Simulation summary

- GeSi3 [R3m]: PBEsol theoretical band-gap energy 0.42 eV
- MoP (molybdenum phosphide) [P-6m2], -3% uniaxial strain along [11-20]: PBEsol theoretical band-gap energy 0.00 eV; vs lab value: unstrained MoP (P-6m2): band gap 0 eV (a metal, no gap)
- beta-quartz germania, at 4 GPa: HSE06@PBE theoretical band-gap energy 5.42 eV; vs lab value: GeO2 (rutile, P42/mnm) at ambient pressure: band gap 4.68 eV (10 K, optical absorption)
- ordered W0.5Mo0.5S2 [P-6m2]: HSE06@PBE theoretical band-gap energy 1.29 eV; vs lab value: W0.5Mo0.5S2 (alloy, P63/mmc): band gap 1.4 eV (photoluminescence at ambient conditions)
- TiNbSi2 (titanium niobium silicide) [Pmmm], +3% uniaxial strain along [010]: PBE theoretical band-gap energy 0.00 eV
- In2GaAsSb2 [C2]: TPSS theoretical band-gap energy 0.00 eV
- intermetallic Ru2Co3Ni3 [P4mm]: SCAN theoretical band-gap energy 0.00 eV
- WSe2, sheet: PBE0@PBE theoretical band-gap energy 2.82 eV
- Cr4AlN3 (chromium aluminum nitride) [P63/mmc], on the lattice of Ti4AlN3: PBEsol theoretical band-gap energy 0.00 eV
- CuInGeSe4 [I-4], +2% biaxial strain in the (001) plane: AM05 theoretical band-gap energy 0.77 eV; vs lab value: unstrained CuInGeSe4 (tetragonal): band gap 1.26 eV
- zinc-blende InAs [F-43m], +2% uniaxial strain along [001]: PBE+D3 theoretical band-gap energy 0.00 eV; vs lab value: unstrained InAs (F-43m): band gap 0.36 eV
- Cs2PbSnBr6 (cesium lead tin bromide) [P4/mmm], +1.2% uniaxial strain along [100]: PBE0 theoretical band-gap energy 2.44 eV
- Cu2SSe [P3m1], -2.25% biaxial strain in the (0001) plane, other dimensions held: PBEsol theoretical band-gap energy 0.00 eV
- 4H-SiC [P63mc], +2.4% uniaxial strain along [1-100]: r2SCAN theoretical band-gap energy 2.46 eV; vs lab value: unstrained SiC (4H, P63mc): band gap 3.26 eV (indirect)
- CsRbNiF6 [F-43m]: HSE06 theoretical band-gap energy 4.34 eV
- BiRuO3 (bismuth ruthenium oxide) [R3c]: HSEsol theoretical band-gap energy 0.00 eV
- intermetallic Fe2CoPd [P4/mmm], -3.6% uniaxial strain along [001]: PBEsol theoretical band-gap energy 0.00 eV
- SnGeN2 [Ima2], +1.5% biaxial strain in the (001) plane: PBEsol theoretical band-gap energy 0.67 eV
- Ni4GeSi [R-3m]: optB86b-vdW theoretical band-gap energy 0.00 eV
- ordered Ga0.75Al0.25As [P-4m2], +2% biaxial strain in the (001) plane, other dimensions held: GW (G0W0 from PBE) theoretical band-gap energy 1.05 eV; vs lab value: Ga0.75Al0.25As (alloy, F-43m): band gap 1.81 eV (film, 300 K, direct, reflectivity)
- AgI [F-43m]: HSE06@PBE theoretical band-gap energy 2.43 eV; vs lab value: band gap 2.8 eV (zincblende)
- Sr2MnFeO6 (strontium manganese iron oxide) [P4/mmm], +0.75% biaxial strain in the (001) plane: PBE theoretical band-gap energy 0.00 eV
- ordered Hf0.5Zr0.5 [P-6m2], -3% biaxial strain in the (0001) plane: r2SCAN theoretical band-gap energy 0.00 eV
- ordered Mg0.5Zn0.5O [Pmn21]: WC theoretical band-gap energy 1.79 eV; vs lab value: Mg0.5Zn0.5O (alloy): band gap 4.5 eV (film, metastable solid solution)
- Au4NCl [I-4m2], at 4 GPa: LDA theoretical band-gap energy 0.00 eV
- ordered K3OBr0.5I0.5 [P4/mmm]: PBEsol theoretical band-gap energy 0.90 eV
- ordered InGa0.5Al0.5O3 [P-6m2], +3% biaxial strain in the (11-20) plane, other dimensions held: HSE06@PBE theoretical band-gap energy 2.65 eV
- Ir2GaSb (iridium gallium antimonide) [P-6m2], +1.5% shear strain between [11-20] and [1-100]: PBE theoretical band-gap energy 0.00 eV
- In2GaPSb2 [I-4m2], +1% uniaxial strain along [001]: PBE0 theoretical band-gap energy 0.96 eV
- ordered Mg0.25Cd0.5Zn0.25O [Pm], +3.6% shear strain between [100] and [010]: PBEsol theoretical band-gap energy 0.47 eV
- AlYO3 (aluminum yttrium oxide) [P3m1], +2% biaxial strain in the (0001) plane: GW (G0W0 from PBE) theoretical band-gap energy 4.28 eV
- YGaAl2N4 [P-42m], +5.4% shear strain between [110] and [001]: revPBE theoretical band-gap energy 1.91 eV